We ran r2SCAN+D4 on ThNI (P4/nmm) and found that its mass density is 7.80 g cm⁻³ and its energy relative to competing phases is -368 meV atom⁻¹.
As measured, GeO2 (P42/mnm) has a volume of 9.26 Å³/atom (diffraction). We ran r²SCAN on rutile GeO2 (P42/mnm) and found that its mean atomic volume is 9.3 Å3/atom.
We ran r²SCAN on orthorhombic Na$_2$HgS$_2$ (Ibam) and found that its mean atomic volume is 24.1 Å3/atom.
When Al Σ5(310) grain boundary with two Co atoms is calculated with VASP (PBEsol), the grain boundary energy is -0.179 J/m^2, the work of separation (WoS) is 2.28 J/m^2 and the GB segregation energy is -0.593 eV per solute.
We ran r²SCAN on hexagonal Ca$_2$CuAsF$_2$ (P6$_3$/mmc) and found that its mean atomic volume is 17.1 Å3/atom.
When a (20$\bar{2}$1) slab of hexagonal Li$_2$CaCu$_3$ (P6/mmm) is calculated with r²SCAN, the γ$_{surf}$ is 0.72 J/m^2.
We ran r²SCAN on NbCoP (Pnma) and found that its E$_f$ is -0.88 eV/atom.
When ScAg2In (Fm-3m) is measured, the volume is 18.97 Å³/atom (diffraction). We ran r2SCAN+rVV10 on cubic ScAg$_2$In (Fm$\bar{3}$m) and found that its mean atomic volume is 18.8 Å3/atom.
When a (0001) slab of trigonal NiCuSb$_2$ (P$\bar{3}$m1) (treated as non-magnetic) is calculated with GGA-PBE, the electron work function is 4.17 eV.
When a solid solution of 20 mol% GaAs in GaP, Hg-doped at a level of 10^16.5 cm⁻³, grown under hydrogen (10^−1.5 bar, 725 °C, anion share 0.5) and thermally annealed at 375 °C is calculated with HSE (33% exact exchange) defect energies in mass action (remark: an upper limit), the log10 of the compensating charge concentration in cm⁻³ is 12.
When CaBe2As2 (P-3m1) is calculated with r2SCAN+rVV10, the net spin moment is 0.00 Bohr magnetons per atom.
When tetragonal Fe$_2$PdCuSb$_2$ (P4mm) is calculated with r²SCAN, the largest local moment is 2.92 Bohr magnetons, the J$_s$ is 0.65 T, the magnitude of the spin polarization at the Fermi level is 29 % and the energetic preference for ferromagnetism over the lowest-lying alternative ordering is 13 meV per magnetic atom.
When rhombohedral BiBO$_3$ (R$\bar{3}$c) is calculated with HSE06, the calculated energy band gap is 3.71 eV.
When the (11-21) surface of LiEuPt2P2 (P-3m1) is calculated with RPBE, the RPBE activation energy for N$_2$* dissociation is 2.54 eV, the activation barrier E$_a$ for dissociating gaseous N$_2$ on the surface, calculated with the RPBE functional is 2.37 eV, the RPBE dissociative adsorption energy of N$_2$ (adjacent fragments) is 0.20 eV, the E$_{TS}$ for N$_2$ dissociation in RPBE is 2.37 eV and the adsorption energy of intact N$_2$ (RPBE) is -0.17 eV.
When Nowotny–Juza LiCdAs is calculated with r2SCAN+rVV10, the net spin moment is 0.00 Bohr magnetons per atom.
When ⅔ Br + ⅓ NC on the Si face of 3C-SiC(111) is calculated with VASP (PBE), the energy of grafting is 0.119 eV per site, the ionisation potential I$_p$ is 7.62 eV and the E$_{ea}$ is 6.27 eV.